{"formula": "rocksalt CsF", "case": "at 3 GPa", "observed": "CsF (Fm-3m) at ambient pressure: Poisson's ratio 0.318 (Voigt-Reuss-Hill average of Haussühl's measured elastic constants), Debye temperature 245 K (from measurements near half the Debye temperature); CsF (NaCl structure, Fm-3m) at ambient pressure: C44 7.03 GPa", "xc": "PBEsol", "elastic stiffness coefficient c44 [GPa]": 5.83, "Hill-averaged Poisson ratio": 0.363, "longitudinal sound speed in the polycrystalline material [km s⁻¹]": 3.312, "shear sound speed (polycrystalline) [km s⁻¹]": 1.537, "Debye temperature ΘD from the average sound velocity [K]": 178.3}
{"formula": "Nb3ZrN4", "sg": "P-6m2", "xc": "LDA", "remark": "doubtful: it includes the strain energy of another functional's geometry", "formation enthalpy [eV per atom]": -1.91}
{"formula": "1T-SnSe2", "observed": "volume 25.64 Å³/atom (diffraction)", "xc": "PBE+D3(BJ)", "V/N [A^3/atom]": 25.5}
{"formula": "Nb1 Si1 Ta1", "sg": "P3m1", "xc": "MACE-MPA-0 (machine-learned potential)", "modulus of rigidity (Hill average) [GPa]": 26.85, "VRH Young's modulus [GPa]": 76.00, "elastic stiffness coefficient c11 [GPa]": 171.0, "elastic stiffness coefficient c12 [GPa]": 110.6, "elastic stiffness coefficient c13 [GPa]": 156.2, "elastic stiffness coefficient c33 [GPa]": 259.7}
{"formula": "Ag1 Ni1 Ru2", "sg": "P4/mmm", "xc": "LDA", "DOS within ~0.2 eV of EF [states/eV per atom]": 1.245, "mean Fermi velocity ⟨vF⟩ [10⁵ m/s]": 3.271}
{"formula": "zincblende GaAs", "case": "-1.5% equibiaxial strain in (111)", "observed": "unstrained GaAs (F-43m): band gap 1.42 eV (300 K, bulk)", "xc": "r2SCANh", "theoretical smallest valence-to-conduction band gap at the same k-point [eV]": 1.592}
{"formula": "lime (CaO)", "case": "(001) in-plane biaxial strain of +3.6%, no out-of-plane cell relaxation", "observed": "unstrained CaO (NaCl structure, Fm-3m): smallest direct gap 6.88 eV (2 K, at X)", "xc": "GW (G₀W₀@LDA)", "theoretical smallest valence-to-conduction band gap at the same k-point [eV]": 6.195}
{"formula": "rocksalt CaS", "observed": "smallest direct gap 5.3 eV", "xc": "HSE06", "theoretical smallest valence-to-conduction band gap at the same k-point [eV]": 4.294}